{"compound": "cuprostibite (Cu₂Sb)", "method": "r²SCAN+rVV10", "lattice constant a [Å]": 3.975, "lattice constant c [Å]": 6.038, "measured": "a = 4, c = 6.1 Å (Cu2Sb type)"}
{"compound": "BaFe₂Se₃", "space_group": "Pnma", "method": "r²SCAN", "volume [Å³/atom]": 25.4, "measured": "volume 25.21 Å³/atom (300 K, diffraction)"}
{"compound": "AlCl3", "space_group": "C2/m", "method": "HSE06+D3", "volume [Å³/atom]": 21.7, "measured": "volume 22.09 Å³/atom (diffraction)"}
{"compound": "beta-HfB₂O₅", "method": "PBEsol, at 300 K with vibrations, on the crystal relaxed again in that", "volume [Å³/atom]": 8.6}
{"compound": "KH₃Se₂O₆", "space_group": "Pbcn", "method": "r²SCAN0", "calculated least direct gap [eV]": 7.46, "measured": "optical gap 4.88 eV (single crystal, 293 K, optical absorption edge)"}
{"compound": "rock-salt CrN", "space_group": "Fm-3m", "method": "r²SCAN0", "calculated least direct gap [eV]": 2.90}
{"compound": "rock-salt TaC", "space_group": "Fm-3m", "method": "vdW-DF-cx", "volume [Å³/atom]": 11.0, "measured": "volume 11.04 Å³/atom (diffraction)"}
{"compound": "NiCr2O4", "space_group": "Fd-3m", "method": "r²SCANh", "calculated band gap [eV]": 2.84, "measured": "optical gap 1.8 eV (spinel, ceramic, 298 K, UV-Vis absorption)"}
{"compound": "rock salt NbC", "method": "vdW-DF3-opt2", "elastic constant C33 [GPa]": 695, "elastic constant C44 [GPa]": 171, "elastic constant C66 [GPa]": 171, "measured": "C44 150 GPa (rock salt, single crystal)"}
{"compound": "EuF₂", "space_group": "Fm-3m", "method": "optB88-vdW", "isotropic shear modulus [GPa]": 30.3, "isotropic Young's modulus [GPa]": 79.9, "isotropic Poisson's ratio": 0.319, "elastic constant C11 [GPa]": 117, "elastic constant C12 [GPa]": 52.1, "elastic constant C13 [GPa]": 52.1, "measured": "shear modulus 30.79 GPa (fluorite, single crystal, 300 K, Hill average of single-crystal constants, ultrasonic pulse), Poisson's ratio 0.294 (fluorite, single crystal, 300 K, Hill average of single-crystal constants, ultrasonic pulse), C11 121.6 GPa (fluorite, single crystal, 77 K, ultrasonic), C12 50.1 GPa (fluorite, single crystal, 77 K, ultrasonic)"}
{"compound": "Ni₃TeO₆", "space_group": "R3", "method": "BLYP", "calculated band gap [eV]": 0.26, "measured": "optical gap 2.6 eV (roughly, the onset of strong interband transitions, at 4.2 and 300 K, from optical transmittance, on a single crystal)"}
{"compound": "cubic BP", "method": "r²SCAN0", "lattice constant a [Å]": 4.520, "measured": "a = 4.538 Å (sphalerite, 298 K, low-temperature form)"}